Computed values

crystal  space group  case  method  remark  result  observed
Pb4S3Se  R-3m  -1% (0001) biaxial strain  PBEsol  -  strain energy 1.384 meV per atom; ⟨σ_∥⟩ (tension positive) -0.799 GPa  -
Hg4SeS3  P-43m  -  Stillinger-Weber (force field)  -  Voigt–Reuss–Hill shear modulus 22.68 GPa; Young's modulus (Voigt–Reuss–Hill average) 60.81 GPa; stiffness matrix element C11 86.38 GPa; stiffness matrix element C12 52.39 GPa; stiffness matrix element C44 27.50 GPa; Poisson's ratio (Hill) 0.341  -
Sn4Ge3  C2/m  at 6 gigapascals  PBE  -  length of lattice vector a 13.00 angstrom; cell length b 4.223 angstrom; lattice parameter c 6.679 angstrom; volumetric mass density 7.113 g/cm^3; nearest-neighbor distance averaged over all atoms 2.825 angstrom; minimum first-shell distance around Ge 2.724 angstrom  -
LiCaAlF6  P-31m  -  PBE0@PBE  -  theoretical band-gap energy 5.34 eV  LiCaAlF6 (P-31c): band gap = 12.65 eV (single crystal, synchrotron VUV reflection and luminescence excitation spectra)
BaCaZr2O6  Imm2  under uniaxial strain of -2.25% in the [100] direction, other dimensions fixed  PBE  -  uniaxial stress (tension positive) -6.151 GPa  -
CuSe  F-43m  same cell size and shape as CuS  WC  -  theoretical band-gap energy 0.00 eV  -
AgAuV2O4  Ama2  -  PBE+U  -  net magnetic moment μ 0.00 μB/atom  -
GaAlN2  P3m1  -1% (0001) biaxial strain  PBEsol  -  perpendicular strain ε_⊥ along the (0001) normal 0.520 %  -
In2GaAlSb4  R3m  -  PET-OMat-S (machine-learned potential)  -  Voigt–Reuss–Hill shear modulus 20.96 GPa; Young's modulus (Voigt–Reuss–Hill average) 53.86 GPa; stiffness matrix element C11 74.10 GPa; stiffness matrix element C12 28.44 GPa; stiffness matrix element C13 22.90 GPa; stiffness matrix element C33 78.74 GPa  -
LiBaPrTeO6  F-43m  -  r2SCAN  doubtful  net magnetic moment μ 0.20 μB/atom  -
HfMoN2  P-6m2  -  r²SCAN+SOC  -  E_form -1.02 eV atom⁻¹  -
CdSiAsCl  P3m1  at 6 gigapascals  rev-vdW-DF2  -  theoretical band-gap energy 0.00 eV  -
BiVS4  P-6m2  uniaxial strain ∥ [11-20]: +0.8%  PBE+D3(BJ)  -  mean transverse strain ε_trans -0.312 %  -
rock-salt InN  Fm-3m  -  PBE  -  mean atomic volume 13.4 Å^3/atom  InN (P63mc): volume = 15.39 Å³/atom (diffraction)
Ru7Rh3  P-6m2  -  r2SCAN  -  theoretical band-gap energy 0.00 eV  -
InGa2Sb3  P3m1  at 1.5 gigapascals  PBEsol  -  mean atomic volume 29.7 Å^3/atom  -
W2N  R-3m  -  PBEsol  -  average DOS within approximately ±0.2 eV of the Fermi level 0.541 states/eV per atom; average v_F 4.104 10⁵ m/s  -
TiTaCN  R3m  -  PBEsol  -  mean atomic volume 10.2 Å^3/atom  -
LaLi2In  Fm-3m  at 2 GPa  PBEsol  -  lowest zone-center optical phonon frequency (negative if imaginary) 102.1 cm-1  -
BiVS2Se2  P3m1  -  HSE06  -  net magnetic moment μ 0.16 μB/atom  -
magnesite (MgCO3)  R-3c  -  LDA  -  theoretical lowest direct bandgap 5.538 eV  -
Cu3Au-type NbIr3  -  -  PBEsol  -  stiffness matrix element C44 270.1 GPa; direction-averaged Drude plasma frequency 5.523 eV; direction-averaged resistivity scaling figure of merit (ρ_0λ) 12.26 10⁻¹⁶ Ω m²; Poisson's ratio (Hill) 0.238; longitudinal wave velocity of the polycrystalline aggregate 5.825 km s⁻¹; transverse acoustic velocity v_T in polycrystalline form 3.417 km s⁻¹  -
Zr4C3N  Pm-3m  on the lattice of Ti4C3N  PBEsol  -  Voigt–Reuss–Hill shear modulus 288.4 GPa; Young's modulus (Voigt–Reuss–Hill average) 746.2 GPa; stiffness matrix element C11 1301 GPa; stiffness matrix element C12 253.1 GPa; stiffness matrix element C44 189.0 GPa  -
Li2BiPF12  P-1  -  PBE  doubtful  m_e* 2.10 mₑ  -
Ni3S2  R32  -  r2SCAN  -  average DOS within approximately ±0.2 eV of the Fermi level 0.421 states/eV per atom  -
InGaO3  R3c  +3% biaxial strain in the (0001) plane, other dimensions held  HSE06@PBE  -  theoretical lowest direct bandgap 2.810 eV  unstrained InGaO3 (β-Ga2O3 type, C2/m): band gap = 3.3 eV (approximate)
LaB2O4Cl  P-1  at 4 gigapascals  MACE-MPA-0 (machine-learned potential)  -  mean atomic volume 13.2 Å^3/atom  LaB2O4Cl (P-1) at ambient pressure: volume = 13.53 Å³/atom (diffraction)
Lu2O2S  P-3m1  -  PBEsol  -  static relative permittivity 13.8  -
La2IrIn8  P4/mmm  +3.6% (001) biaxial strain  r2SCAN  -  perpendicular strain ε_⊥ along the (001) normal -2.709 %  -
B4PN3  P-43m  -  PBE0  -  theoretical band-gap energy 3.61 eV  -
periclase (MgO)  -  uniaxial strain ∥ [111]: +1.5%  B3LYP  -  theoretical lowest direct bandgap 6.506 eV  unstrained MgO (Fm-3m): band gap = 7.77 eV (reflectance)
GaSe  -  atomically thin sheet  PBE  -  theoretical band-gap energy 1.80 eV  -